CHfN₃Ti₃ in #38 (biaxial ε_∥ = +0.75%, (100) plane) was studied in PET-OMat-S (machine-learned potential), where its volume equals 10.5 Å³/atom.
CuInSn2P4 in I-4 (+1.2% uniaxial strain along [001]) was studied in DFT (PBE), where its energy relative to the unstrained cell equals 0.677 meV/atom and its uniaxial stress, positive in tension equals 0.742 GPa.
O₅Sn₂Zn₃ in #160 was studied in DFT (PBE), where its density equals 5.709 g/cm³, its mean distance to the nearest neighbour equals 2.063 Å, its lattice constant a equals 3.334 Å, its lattice constant c equals 46.55 Å and its mean distance from the Sn site to its 4 nearest neighbours equals 2.369 Å.
Within PET-MAD-S 1.6 (machine-learned potential), SrPbTi2O6 in P4/mmm (+0.75% biaxial strain in the (001) plane) is found to have an energy relative to the unstrained cell of 1.442 meV/atom and a mean in-plane stress, positive in tension of 2.527 GPa.
Within PBE+D3(BJ), Ag2FCl in P4/mmm (remark: doubtful: the gap is so narrow that the bands may be inverted) is found to have a hole mass (harmonic mean over directions) of 0.622 m_e.
Within DFT (PBEsol), Al₃Co₂ in #166 is found to have a volume of 12.8 Å³/atom.
Co₃Fe in #12 was studied in DFT (PBEsol), where its density of states within about 0.2 eV of the Fermi level equals 0.944 states/eV per atom, its mean Fermi velocity equals 2.958 10⁵ m/s, its spin polarisation near the Fermi level equals -56.66 % and its largest spin moment on one atom equals 2.456 μB.
Within DFT (PBEsol), Sr2AlNbO6 in P4/mmm is found to have a formation energy of -3.05 eV/atom.
CoPd2NiGe4 in Pm (at 3 GPa) was studied in DFT-LDA, where its longest distance from Co to its first shell of neighbours equals 2.887 Å and its change in volume equals -1.735 %.
Within TPSS, Al₄As₃P in #156 is found to have a calculated band gap of 1.80 eV.
Within DFT-LDA, C₃Ta₂Zr in #11 (remark: doubtful: it includes the strain energy of another functional's geometry) is found to have a formation energy of -0.78 eV/atom.
Within DFT (PBE), BiFe₂O₆Ru in #146 (pressure: 2.5 GPa) (remark: not the ground state) is found to have a net magnetic moment of 0.83 μB/atom.
NaCl-type BaTe (under uniaxial strain of +2.4% in the [001] direction, other dimensions fixed) was studied in PET-OMat-S (machine-learned potential), where its energy relative to the unstrained cell equals 4.642 meV/atom and its uniaxial stress, positive in tension equals 1.315 GPa.
Within r2SCAN+rVV10, C₂HfSi in #115 is found to have a volume of 13.0 Å³/atom.
CNNbW in #31 was studied in r2SCAN meta-GGA, where its density of states within about 0.2 eV of the Fermi level equals 0.111 states/eV per atom.
Within DFT (PBE), NbTaW₂ in #12 (C2/m-type order, 44% pairs of dissimilar atoms) is found to have a density of states within about 0.4 eV of the Fermi level of 0.718 states/eV per atom and an energy relative to the P2/m order of -3.344 meV/atom.
La2Cl3I3 in Amm2 was studied in r2SCAN+D4, where its mean electronic relative permittivity equals 4.683.
Within PET-MAD-S 1.6 (machine-learned potential), sylvite (ClK) (remark: without LO-TO splitting) is found to have a highest zone-center phonon frequency of 147 cm-1. Measurements on ClK (Fm-3m) find a highest zone-centre phonon of 145.4 cm⁻¹.
Within DFT (PBEsol), double perovskite Cl₆Cs₂NaSc (remark: doubtful) is found to have a hole mass (harmonic mean over directions) of 1.659 m_e.
Within DFT-LDA, HfMgSe₄Zn in #12 is found to have a calculated smallest direct gap of 1.005 eV.
La2ScAlO6 in I4/m (+1.6% biaxial strain in the (001) plane, other dimensions held) was studied in DFT (PBE), where its mean electron effective mass equals 0.73 m_e.
Within SevenNet-l3i5+D3(BJ) (machine-learned potential), β-N₄Sn₃ (-1.5% axial strain in the [0001] direction) is found to have an energy relative to the unstrained cell of 2.343 meV/atom and a uniaxial stress, positive in tension of -2.982 GPa.
Within LAK, ReSe₄W in #187 is found to have a net magnetic moment of 0.17 μB/atom.
In4NPAs2 in P1 (P1 order with 50% unlike pairs) was studied in r2SCAN+D3(BJ)-ATM (remark: doubtful: it includes the strain energy of another functional's geometry), where its formation energy equals -0.19 eV/atom.
A 2D form of CrPS₄ (biaxially strained in plane by +0.5%) was studied in DFT (PBEsol), where its largest spin moment on one atom equals 2.613 μB, its energy relative to the unstrained cell equals 0.191 meV/atom and its mean in-plane stress, positive in tension equals 0.355 N/m.
BaCa₃O₄ in #12 was studied in DFT (PBEsol), where its calculated band gap equals 2.86 eV.
cubic HfO₂ in #225 was studied in DFT (PBEsol), where its volume equals 10.7 Å³/atom. In the lab, HfO2 (Fm-3m) shows a volume of 11.15 Å³/atom (diffraction).
CdCuO₃Sn in #25 was studied in r2SCAN meta-GGA, where its volume equals 17.7 Å³/atom.
Within DFT (PBEsol), O₄TaTi in #65 is found to have a density of 7.311 g/cm³, a mean distance to the nearest neighbour of 1.996 Å, a lattice constant a of 6.614 Å, a lattice constant b of 6.744 Å, a lattice constant c of 2.982 Å and a mean distance from the Ta site to its 6 nearest neighbours of 2.011 Å.
Within DFT (PBE), B₃Fe₂Ni in #63 (-4.5% equibiaxial strain in (001), other strain components zero) is found to have a net magnetic moment of 0.14 μB/atom.
zinc-blende CdS (biaxial ε_∥ = -0.5%, (110) plane) was studied in PET-OMAD-S (machine-learned potential), where its volume equals 24.6 Å³/atom. Experimentally, unstrained CdS (F-43m) has a volume of 24.81 Å³/atom (diffraction).
Within PET-MAD-S 1.6+D3(BJ) (machine-learned potential), wurtzite GaN in #186 (biaxial ε_∥ = +0.8%, (11-20) plane) is found to have an energy relative to the unstrained cell of 1.804 meV/atom and a mean in-plane stress, positive in tension of 3.147 GPa.